{"formula": "Ac2Ge2Te", "sg": "Cmmm, #65", "xc": "r²SCAN+rVV10", "compression modulus [GPa]": 58}
{"formula": "K4CoMo3O12", "sg": "P-1", "xc": "r²SCAN+U", "magnetic moment per atom [μ_B/atom]": 0.00}
{"formula": "AgPt2Se3", "sg": "P-3m1, #164", "xc": "r²SCAN+rVV10", "magnetic moment per atom [μ_B/atom]": 0.00}
{"formula": "Sb3AsS6", "sg": "Pmc21, #26", "xc": "G0W0 from r²SCAN (with r²SCAN's spin-orbit coupling added)", "minimum vertical band gap from one-shot GW with spin-orbit coupling [eV]": 1.51, "computed energy difference between the lowest direct and fundamental quasiparticle gaps (G₀W₀ including spin–orbit coupling) [eV]": 0.03}
{"formula": "Sr2(CN2)Cl2", "sg": "C2/m, #12", "experimental value": "volume = 20.98 Å³/atom (diffraction)", "xc": "r²SCAN", "V/N [Å³ per atom]": 21.2}
{"formula": "Ag2PbGeS4(110)", "sg": "Ama2, #40", "xc": "r²SCAN", "surface energy [J/m^2]": 0.34}
{"formula": "MnCoSi2", "sg": "P21, #4", "xc": "r²SCAN", "modulus of rigidity [GPa]": 114, "Young's modulus (Y) [GPa]": 288}
{"formula": "CaTi2Ir2", "sg": "I4/mmm, #139", "xc": "r²SCAN+DMFT at 600 K with a fixed double counting, paramagnetic", "paramagnetic DMFT band gap [eV]": 0.0, "mass enhancement m*/m from DFT+DMFT": 1.10, "DMFT electronic specific heat coefficient per formula unit [mJ/(mol K²)]": 10.3, "DMFT instantaneous local magnetic moment [Bohr magnetons]": 1.559, "DMFT local moment m_loc on long timescales [Bohr magnetons]": 0.11}
{"formula": "AgCuCdSiS4", "sg": "I-4, #82", "xc": "r²SCAN", "modulus of rigidity [GPa]": 23, "Young's modulus (Y) [GPa]": 63}
{"formula": "La3Mg4Rh4", "sg": "Immm, #71", "xc": "r²SCAN", "computed electronic band gap [eV]": 0.00}
{"formula": "Ba2CoNi4Ge4", "sg": "C2/m, #12", "xc": "r²SCAN", "remark": "the magnetic order is undecided", "magnetic moment per atom [μ_B/atom]": 0.15}
{"formula": "Sr3FeO6", "sg": "P21/c, #14", "xc": "r²SCAN", "mass density [g/cm^3]": 4.93, "signed distance to the hull of all other phases (positive above) [meV/atom]": 115, "cohesive energy [eV atom⁻¹]": 4.98}
{"formula": "MnFeGa(210)", "sg": "Pnma, #62", "xc": "r²SCAN", "surface energy [J/m^2]": 1.66}
{"formula": "Ba2Ru3O10", "sg": "C2/m, #12", "xc": "r²SCAN", "mass density [g/cm^3]": 6.29, "signed distance to the hull of all other phases (positive above) [meV/atom]": 24, "cohesive energy [eV atom⁻¹]": 5.13, "total density of states (TDOS) at EF [per eV per atom]": 0.27}
{"formula": "Sr4PI5", "sg": "C2/m", "xc": "r²SCAN", "modulus of rigidity [GPa]": 10, "Young's modulus (Y) [GPa]": 26}
{"formula": "Cu2OF2", "sg": "Fddd, #70", "xc": "r²SCAN+U", "ΔHf [eV atom⁻¹]": -1.39}
{"formula": "Ba2CoH6(551)", "sg": "Fm-3m, #225", "xc": "r²SCAN", "WF [eV]": 2.22}
{"formula": "Rb4HgS3", "sg": "Cc, #9", "xc": "DD-RSH-CAM with spin-orbit coupling", "computed bandgap difference (lowest direct − fundamental, DD-RSH-CAM) [eV]": 0.00}
{"formula": "Ti2V2O7", "sg": "C2/m, #12", "xc": "r²SCAN+U", "highest magnetic moment on any atom [Bohr magnetons]": 1.53, "saturation magnetisation μ_0M_s [T]": 0.00, "E(lowest non-FM order) − E(FM) [meV per magnetic atom]": -3}
{"formula": "MgPdTe", "sg": "F-43m, #216", "xc": "r²SCAN", "ΔHf [eV atom⁻¹]": -0.74}
{"formula": "Ag2Au3", "sg": "P4/m, #83", "xc": "r²SCAN, at 300 K with vibrations", "phonon-corrected volume V at room temperature from the r2SCAN meta-GGA [Å³ per atom]": 17.68}
{"formula": "Ni2PtAl3", "sg": "P4/mmm", "xc": "r²SCAN", "magnetic moment per atom [μ_B/atom]": 0.00}
{"formula": "La4NiRh3", "sg": "Pmm2, #25", "xc": "r²SCAN", "compression modulus [GPa]": 73}
{"formula": "tetragonal perovskite potassium chromium trifluoride", "xc": "r²SCAN+U", "mass density [g/cm^3]": 3.35, "signed distance to the hull of all other phases (positive above) [meV/atom]": 46}
{"formula": "HgZn2Te3", "sg": "Cc, #9", "xc": "r²SCAN+rVV10", "ΔHf [eV atom⁻¹]": -0.41}
{"formula": "cesium hexafluorosilicate (Cs2SiF6)", "sg": "Fm-3m, #225", "xc": "r²SCAN", "mass density [g/cm^3]": 3.86, "signed distance to the hull of all other phases (positive above) [meV/atom]": -87, "cohesive energy [eV atom⁻¹]": 4.69}
{"formula": "InSb3Se6", "sg": "P21/m", "case": "(10-1) surface", "xc": "r²SCAN+rVV10", "surface energy [J/m^2]": 0.30}
{"formula": "MnTi3V2(PO4)6", "sg": "R3, #146", "xc": "r²SCAN+U", "computed electronic band gap [eV]": 0.83}
{"formula": "Sr2CuGaO3S", "sg": "P4/nmm, #129", "xc": "r²SCAN", "ΔHf [eV atom⁻¹]": -2.21}
{"formula": "chalcopyrite cadmium silicon arsenide", "experimental value": "band gap = 1.55 eV (chalcopyrite)", "xc": "r²SCAN", "computed electronic band gap [eV]": 1.09}
{"formula": "orthorhombic CaMoO3", "xc": "r²SCAN+U", "modulus of rigidity [GPa]": 83, "Young's modulus (Y) [GPa]": 216}
{"formula": "AcAs", "sg": "Fm-3m", "xc": "r²SCAN", "computed electronic band gap [eV]": 0.34}